{"formula": "Y2SO6", "sg": "I-42m", "xc": "MACE-MPA-0 (machine-learned potential)", "bulk elastic modulus [GPa]": 125}
{"formula": "gallium aluminum oxide GaAlO3", "sg": "R3m", "xc": "MACE-MPA-0 (machine-learned potential)", "bulk elastic modulus [GPa]": 202}
{"formula": "Y3Rh2Pt", "sg": "P4/mmm", "xc": "PET-OMAD-S (machine-learned potential)", "bulk elastic modulus [GPa]": 111}
{"formula": "Ta2FeSi2", "sg": "P4/mbm", "xc": "PBEsol", "bulk elastic modulus [GPa]": 229}
{"formula": "Ta2Re intermetallic", "sg": "I4/mmm", "xc": "SevenNet-0 (machine-learned potential)", "bulk elastic modulus [GPa]": 224}
{"formula": "Co3Ni5 intermetallic", "sg": "P4/mmm", "xc": "MACE-MPA-0 (machine-learned potential)", "bulk elastic modulus [GPa]": 220}
{"formula": "ScPd6In2 intermetallic", "sg": "P-62m", "xc": "r2SCAN", "bulk elastic modulus [GPa]": 137}
{"formula": "Ru2NiCu5 intermetallic", "sg": "P3m1", "xc": "PET-OMat-S (machine-learned potential)", "bulk elastic modulus [GPa]": 175}
{"formula": "CePdAs2", "sg": "P4/nmm", "xc": "r2SCAN", "bulk elastic modulus [GPa]": 103}
{"formula": "indium aluminum sulfide InAlS2", "sg": "R-3m", "xc": "r2SCAN", "bulk elastic modulus [GPa]": 63}
{"formula": "magnesium indium hafnium oxide MgIn2HfO6", "sg": "R-3", "case": "with the lattice vectors of MgLa2HfO6", "xc": "r2SCAN", "bulk elastic modulus [GPa]": 98}
{"formula": "Mn2GeI6", "sg": "C2/m", "xc": "rVV10", "bulk elastic modulus [GPa]": 21}
{"formula": "MnCoNi2 intermetallic", "sg": "Pmmm", "xc": "MACE-MPA-0 (machine-learned potential)", "bulk elastic modulus [GPa]": 168}
{"formula": "thallium selenide Tl2Se", "sg": "P-3m1", "xc": "LDA", "remark": "doubtful: it relaxed to a cell whose proportions differ from the given one's by over 8%", "bulk elastic modulus [GPa]": 28}
{"formula": "Rh3Ni", "sg": "P63/mmc", "xc": "PET-OMat-S (machine-learned potential)", "bulk elastic modulus [GPa]": 225}
{"formula": "rubidium beryllium phosphide RbBeP", "sg": "P63/mmc", "xc": "MACE-MPA-0 (machine-learned potential)", "bulk elastic modulus [GPa]": 44}
{"formula": "Mo", "measured": "bulk modulus 261.2 GPa (bcc, polycrystal, 293 K)", "xc": "PBEsol", "bulk elastic modulus [GPa]": 278}
{"formula": "Zn4Hg3Se3Te4", "sg": "R3m", "xc": "Stillinger-Weber (force field)", "bulk elastic modulus [GPa]": 54}
{"formula": "AuPd2CoSn2", "sg": "P3m1", "xc": "HSE06", "bulk elastic modulus [GPa]": 145}
{"formula": "palladium silver antimonide Pd3Ag2Sb", "sg": "Cmmm", "xc": "PET-OMat-S (machine-learned potential)", "bulk elastic modulus [GPa]": 116}
{"formula": "indium titanium nickel selenide InTi4NiSe8", "sg": "F-43m", "case": "with the lattice vectors of InCr4NiSe8", "xc": "PET-OMat-S (machine-learned potential)", "bulk elastic modulus [GPa]": 83}
{"formula": "Ti13Fe3 intermetallic", "sg": "Amm2", "xc": "MACE-MPA-0 (machine-learned potential)", "bulk elastic modulus [GPa]": 117}
{"formula": "Xe", "sg": "Fm-3m", "measured": "Xe (fcc, Fm-3m): bulk modulus 3.6 GPa", "xc": "LDA", "bulk elastic modulus [GPa]": 6}
{"formula": "NaH3NBr", "sg": "P21", "xc": "MACE-MPA-0+D3(BJ) (machine-learned potential)", "bulk elastic modulus [GPa]": 18}
{"formula": "A-type Y2O3", "sg": "P-3m1", "measured": "Y2O3 (C-type cubic bixbyite, Ia-3): bulk modulus 147 GPa (powder, high-pressure XRD)", "xc": "HSE06", "bulk elastic modulus [GPa]": 151}
{"formula": "Pb7S6Se", "sg": "R-3", "xc": "PET-MAD-S 1.6 (machine-learned potential)", "bulk elastic modulus [GPa]": 55}
{"formula": "strontium magnesium sulfide Sr4MgS5", "sg": "I4/mmm", "xc": "PBEsol", "bulk elastic modulus [GPa]": 55}
{"formula": "BiSb5Te9", "sg": "P3m1", "xc": "rVV10", "bulk elastic modulus [GPa]": 35}
{"formula": "Li4RhAg3 intermetallic", "sg": "R-3m", "xc": "PBEsol", "bulk elastic modulus [GPa]": 64}
{"formula": "Hf2FeCoNi2GaAl", "sg": "Pmm2", "xc": "SevenNet-0 (machine-learned potential)", "bulk elastic modulus [GPa]": 161}
{"formula": "NbW5 intermetallic", "sg": "C2/m", "xc": "PET-OMAD-S (machine-learned potential)", "bulk elastic modulus [GPa]": 268}
{"formula": "RhTeBr", "sg": "P3m1", "xc": "rev-vdW-DF2", "bulk elastic modulus [GPa]": 33}